First-principles data

According to PET-OMAD-S (machine-learned potential), HfTiGe<sub>2</sub>Si<sub>2</sub> [C2] (remark: without LO-TO splitting) has an ω<sub>max</sub>(Γ) of 357 cm-1.

At the Tersoff (force field) level, SiGe [P-6m2] (at 6 GPa) shows a volume per atom of 20.0 Å^3/atom.

According to HISS, VNiSi [Imma] (on the lattice of NbNiSi) has a mean density of states in a window of roughly ±0.2 eV centred on E<sub>F</sub> of 0.487 states/eV per atom.

According to PET-MAD-S 1.6+D3(BJ) (machine-learned potential), Bi<sub>3</sub>SbSe<sub>3</sub>Te<sub>3</sub> [R3m] has a volume per atom of 31.1 Å^3/atom.

At the HSE06+D3(BJ) level, ZrTi<sub>2</sub>Se<sub>6</sub> [R-3] (+3% biaxial strain in the (0001) plane) (remark: doubtful: the gap is so narrow that the bands may be crossed or inverted) shows a calculated minimum direct energy gap of 0.617 eV.

According to GGA-PBEsol, alpha-SnS [Pnma] (remark: doubtful: it relaxed to a cell whose proportions differ from the given one's by over 8%) has a wavenumber of the lowest-lying optical phonon at the Brillouin zone centre (negative if imaginary) of 38.29 cm-1, an orientation-averaged phonon thermal conductivity at room temperature of 2.087 W m-1 K-1 and an average lattice thermal conductivity of the isotopically pure crystal at room temperature of 2.123 W m-1 K-1. In experiments on it, the thermal conductivity is 3.03 W/(m K) (single crystal, 298 K, lattice part, before Se alloying).

At the HSE level, TaIr [P4/mmm] (+1.5% uniaxial strain along [100]) shows a calculated E<sub>gap</sub> of 0.00 eV.

According to r²SCAN, Ge<sub>3</sub>Sn<sub>6</sub>C [R3m] (at 6 GPa) has a volume per atom of 25.2 Å^3/atom.

At the LDA level, Zn4S2SeTe [Pm] (+0.8% uniaxial strain along [100]) shows a volume per atom of 21.6 Å^3/atom.

At the HISS level, BaCuSnGe<sub>2</sub> [I4mm] shows a volume per atom of 23.2 Å^3/atom.

According to r²SCAN, Mg3ZnO4 [P-6m2] (+0.75% biaxial strain in the (0001) plane) has a perpendicular strain ε<sub>⊥</sub> along the (0001) normal of -0.543 %.

At the TM level, FeB-type TiSi shows a volume per atom of 14.6 Å^3/atom.

According to LDA, CdAs<sub>2</sub> [I4<sub>1</sub>22] (-2.25% uniaxial strain along [110]) has a wavenumber of the lowest-lying optical phonon at the Brillouin zone centre (negative if imaginary) of 48.69 cm-1.

At the GGA-PBEsol level, MgHfO<sub>3</sub> [R3c] shows a volumetric mass density of 7.349 g/cm^3, an average nearest-neighbor distance of 2.032 angstrom, a lattice parameter a of 5.263 angstrom, a c-axis length of 14.18 angstrom and an average of the 6 shortest interatomic distances from the Mg site of 2.126 angstrom.

At the TPSS level, Zr<sub>4</sub>CN [Cmmm] shows a volume per atom of 16.6 Å^3/atom.

According to HISS, KAgC<sub>2</sub> [P4/mmm] (-2.25% biaxial strain in the (110) plane, other dimensions held) has a wavenumber of the lowest-lying optical phonon at the Brillouin zone centre (negative if imaginary) of 69.61 cm-1.

According to SevenNet-0 (machine-learned potential), Hf<sub>3</sub>ZrN<sub>3</sub> [R3m] (remark: without LO-TO splitting) has an ω<sub>max</sub>(Γ) of 481 cm-1.

At the HSE level, Ga<sub>5</sub>PAs<sub>4</sub> [I-4m2] shows a calculated E<sub>gap</sub> of 1.62 eV. As measured, Ga5PAs4 (alloy, F-43m) has a band gap of 1.62 eV (300 K).

At the GGA-PBEsol level, orthorhombic AgAlO<sub>2</sub> shows a wavenumber of the lowest-lying optical phonon at the Brillouin zone centre (negative if imaginary) of 46.20 cm-1.

At the PET-MAD-S 1.6 (machine-learned potential) level, CaZn<sub>2</sub>Si [R-3m] (remark: without LO-TO splitting) shows an ω<sub>max</sub>(Γ) of 298 cm-1.

At the r²SCAN level, Sc2BiSe [R-3m] (on the lattice of In2BiSe) shows a mean density of states in a window of roughly ±0.2 eV centred on E<sub>F</sub> of 0.656 states/eV per atom and an average band velocity magnitude at E<sub>F</sub> of 3.563 10⁵ m/s.

At the HSE level, LaAlBr<sub>6</sub> [Fm-3m] shows an E<sub>form</sub> of -1.60 eV atom⁻¹.

At the MS-B86bl level, ScAl3 [R-3m] shows a mean density of states in a window of roughly ±0.4 eV centred on E<sub>F</sub> of 0.349 states/eV per atom.

At the r2SCAN+SOC level, Rb<sub>2</sub>TeO<sub>3</sub> [P321] shows a volume per atom of 23.0 Å^3/atom. Measurements on Rb2TeO3 (C2/m) find a volume of 22.73 Å³/atom (diffraction).